Within LDA, P substituting for Si (site 4 of 8) in SnGeSi4 in Pm (1 in 16) (remark: doubtful: it includes the strain energy of another functional's geometry) is found to have an energy of substitution of 0.31 eV.

Within r2SCAN, Sb substituting for Si (site 4 of 5) in Ta3Si5C8 in Pm (1 in 10) is found to have a unit-cell edge length a of 5.607 angstrom, a length of lattice vector b of 3.172 angstrom, a cell length c of 10.89 angstrom, an average distance from the dopant site to its 4 nearest neighbors of 2.327 angstrom and a change in average atomic volume of 2.201 %.

Within r2SCAN, As substituting for Te (3-fold site) in AgInZrTe3 in P-1 (1 in 18) is found to have an energy of substitution of 0.65 eV.

Substitutional vanadium on the gallium site in D019 GaMn₃ (1 in 6) was studied in LDA (remark: not the ground state; doubtful: it includes the strain energy of another functional's geometry), where its energy of substitution equals 1.55 eV.

A (101̄0)-oriented film of AuScSn (about 8 Å thick (on the ordered crystal's own axes)) was studied in r2SCAN, where its workfunction equals 4.57 eV.

Within PBEsol, the AuIn₂Ni(101̄0) surface in P3̄m1, no. 164 (10.8 Å film) is found to have a γ_surf of 0.92 J/m2.

A nanosheet of Ge₂S₂Se₈Sn₃ in Cm, no. 8 (1 layer) was studied in r2SCAN+D3(BJ), where its cleavage energy Ecl equals 0.31 J/m2.

Within r2SCAN, In substituting for Si in CsKSiH6 in F-43m (1 in 8) is found to have an energy of substitution of 3.19 eV.

Substitutional magnesium on the silicon site (site 2 of 2) in O₂Si in P1̄, no. 2 (1 in 12) was studied in TASK, where its total spin magnetic moment of the cell equals 2.002 μB and its largest single-site spin moment (m_max) equals 0.467 μB.

A neutral platinum self-interstitial in Pt₃Se₈Sn in C2/m, no. 12 (24-atom cell, from the pure elements) was studied in HSE06 (remark: doubtful: it includes the strain energy of another functional's geometry), where its E_form equals 0.98 eV.

L12 Fe₃Ge was studied in HSE06, where its density of states within about 0.4 eV of the Fermi energy equals 0.386 states/eV per atom, its spin polarisation near the Fermi level equals -41.86 % and its largest single-site spin moment (m_max) equals 3.018 μB. Experiment gives Fe3Ge (Pm-3m) an ordered moment of 2.2 μB (for Fe, by magnetisation measurements).

Within r2SCAN+rVV10, a neutral Ir-on-Cu antisite in IrNiCu2Al4 in Cmm2 (32-atom cell) is found to have a density of states within about 0.4 eV of the Fermi energy of 0.207 states/eV per atom.

Within LDA, neutral antisite calcium on the germanium sublattice in Ca₂GeP₂ in Cmc2₁, no. 36 (30-atom cell, from the pure elements) (remark: doubtful: it includes the strain energy of another functional's geometry) is found to have an E_form of -0.90 eV.

Substitutional thallium on the aluminum site (site 1 of 5) in Al₅As₈Ga₂In in Cm, no. 8 (1 in 10) was studied in r2SCAN, where its unit-cell edge length a equals 26.70 angstrom, its length of lattice vector b equals 4.073 angstrom, its cell length c equals 7.063 angstrom, its average distance from the dopant site to its 4 nearest neighbors equals 2.648 angstrom and its change in average atomic volume equals 1.757 %.

AgBaS₂ScSe in Cmcm, no. 63 was studied in HSE06, where its calculated largest energy gap near the Fermi level equals 1.952 eV and its calculated occupied-unoccupied gap equals 1.952 eV.

Within HSE06, substitutional antimony on the titanium site in γ-AlTi in P4/mmm, no. 123 (1 in 16) (remark: doubtful: it includes the strain energy of another functional's geometry) is found to have an energy of substitution of 0.89 eV.

Within PET-MAD-S 1.6 (machine-learned potential), the Al₂As₂InN(010) surface in Cm, no. 8 (3.7 Å film) is found to have a γ_surf of 0.51 J/m2.

the HfPd₆Zn₅(010) surface in Cmmm, no. 65 (6.0 Å film) was studied in HSE06, where its density of states within about 0.2 eV of the Fermi energy equals 0.512 states/eV per atom.

the MgTe₄Zn₃(112̄0) surface in P3m1, no. 156 (8.7 Å film) was studied in LDA, where its calculated bandgap energy equals 2.23 eV. Experiment gives bulk MgTe4Zn3 (alloy, F-43m) a band gap of 2.4 eV (UV-vis-NIR transmittance).

Within rSCAN, CoGe₃Ni₃Zr₂ in Amm2, no. 38 is found to have a density of states within about 0.4 eV of the Fermi energy of 0.638 states/eV per atom.

P substituting for Se (site 2 of 3) in Ba2Se3S in P1 (1 in 18) was studied in WC (remark: doubtful: it includes the strain energy of another functional's geometry), where its energy of substitution equals 1.24 eV.

Within MS1, Mg₂Pd₅Pt₇Sc₂ in I4̄2m, no. 121 (remark: doubtful: it includes the strain energy of another functional's geometry) is found to have a formation energy per atom of -0.80 eV/atom.

the AgCoCu(110) surface in C2/m, no. 12 (10.1 Å film) was studied in HSEsol, where its density of states within about 0.2 eV of the Fermi energy equals 0.239 states/eV per atom and its spin polarisation near the Fermi level equals -10.05 %.

Within MS2, CdCu₄Yb in F4̄3m, no. 216 (remark: doubtful) is found to have a density of states within about 0.4 eV of the Fermi energy of 0.484 states/eV per atom.